B8S16 (P21/c): theory against experiment

### Volume
| source | value | notes |
|---|---|---|
| r2SCAN+rVV10 | 20.77 Å³/atom | calculated |
| experiment | 21.33 Å³/atom | diffraction |